Fe(NH3)2C2O4 (C2/c): calculated and measured properties

### Volume
| source | value | notes |
|---|---|---|
| expt. | 10.59 Å³/atom | 293 K, diffraction |
| r2SCAN+U+rVV10 | 10.22 Å³/atom | calculated |